{"formula": "Ta6C5", "sg": "C2/m", "xc": "PBEsol", "average volume per atom [A^3/atom]": 12}
{"formula": "ordered Hf0.5Ti0.5C", "sg": "R-3m", "case": "biaxial ε_∥ = -2.25%, (0001) plane", "xc": "PBE", "average volume per atom [A^3/atom]": 11}
{"formula": "Ti3W3Ru7", "sg": "R3m", "case": "biaxial ε_∥ = +1.2%, (0001) plane", "xc": "PET-OMat-S (machine-learned potential)", "average volume per atom [A^3/atom]": 15}
{"formula": "YAl7N8", "sg": "P3m1", "xc": "CHGNet 0.3.0 (machine-learned potential)", "average volume per atom [A^3/atom]": 12}
{"formula": "ordered Sn0.5Si0.5O2", "sg": "I4_1md", "xc": "rigid-ion Morse (force field)", "average volume per atom [A^3/atom]": 10}
{"formula": "Nb5MoN6", "sg": "Amm2", "case": "uniaxial [010] strain of -1%", "xc": "PBE", "average volume per atom [A^3/atom]": 11}
{"formula": "barium hafnium sulfide (BaHfS3)", "sg": "I4/mcm", "xc": "PBE", "average volume per atom [A^3/atom]": 25}
{"formula": "Sc3SnGe", "sg": "Pm-3m", "xc": "r2SCAN", "average volume per atom [A^3/atom]": 25}
{"formula": "strontium iron niobate (Sr2FeNbO6)", "sg": "P4/mmm", "xc": "PBEsol", "remark": "doubtful", "average volume per atom [A^3/atom]": 12}
{"formula": "Ga2AlBP4", "sg": "Pm", "xc": "PET-MAD-S 1.6 (machine-learned potential)", "average volume per atom [A^3/atom]": 18}
{"formula": "silicon carbide (SiC)", "sg": "P-6m2", "case": "uniaxial [1-100] strain of -1%", "xc": "r²SCAN+rVV10", "average volume per atom [A^3/atom]": 14, "measured": "unstrained SiC (24-layer polytype, R3m): volume 10.37 Å³/atom (diffraction)"}
{"formula": "Li2EuTa2O7", "sg": "I4/mmm", "xc": "PBE+U", "average volume per atom [A^3/atom]": 12}
{"formula": "ordered W0.75Mo0.25O3", "sg": "Pmm2", "case": "biaxial ε_∥ = -0.8%, (001) plane", "xc": "MACE-MPA-0 (machine-learned potential)", "average volume per atom [A^3/atom]": 14}
{"formula": "CSi3", "sg": "P3m1", "case": "biaxial ε_∥ = -1%, (0001) plane", "xc": "r2SCAN", "average volume per atom [A^3/atom]": 15}
{"formula": "CaCdAsBr", "sg": "P-6m2", "xc": "MACE-MPA-0 (machine-learned potential)", "average volume per atom [A^3/atom]": 31}
{"formula": "WCu", "sg": "Pm-3m", "xc": "EAM (force field)", "average volume per atom [A^3/atom]": 14}
{"formula": "Co2PF", "sg": "R-3m", "xc": "CHGNet 0.3.0 (machine-learned potential)", "remark": "doubtful: it relaxed to a cell whose proportions differ from the given one's by over 8%", "average volume per atom [A^3/atom]": 11}
{"formula": "HfMo2N3", "sg": "C2/m", "case": "uniaxial [010] strain of -0.8%", "xc": "r2SCAN", "average volume per atom [A^3/atom]": 11}
{"formula": "ordered Mg0.25Zn0.75S", "sg": "Pm", "case": "uniaxial [010] strain of -1.2%", "xc": "PET-OMat-S (machine-learned potential)", "average volume per atom [A^3/atom]": 21}
{"formula": "YCd", "sg": "Pm-3m", "xc": "PET-OMat-S (machine-learned potential)", "average volume per atom [A^3/atom]": 26, "measured": "volume 25.72 Å³/atom (diffraction)"}
{"formula": "Sn2C3Si3", "sg": "Pm", "xc": "r2SCAN", "average volume per atom [A^3/atom]": 17}
{"formula": "D022 tantalum trialuminide", "sg": "I4/mmm", "case": "under an applied pressure of 16 GPa", "xc": "CHGNet 0.3.0 (machine-learned potential)", "average volume per atom [A^3/atom]": 14, "measured": "TaAl3 (I4/mmm) at ambient pressure: volume 15.75 Å³/atom (293 K, diffraction)"}
{"formula": "Sc2Zr2O7", "sg": "Fd-3m", "xc": "PBEsol", "average volume per atom [A^3/atom]": 12}
{"formula": "barium lanthanum indate (BaLaInO4)", "sg": "I4mm", "xc": "PBE", "average volume per atom [A^3/atom]": 16}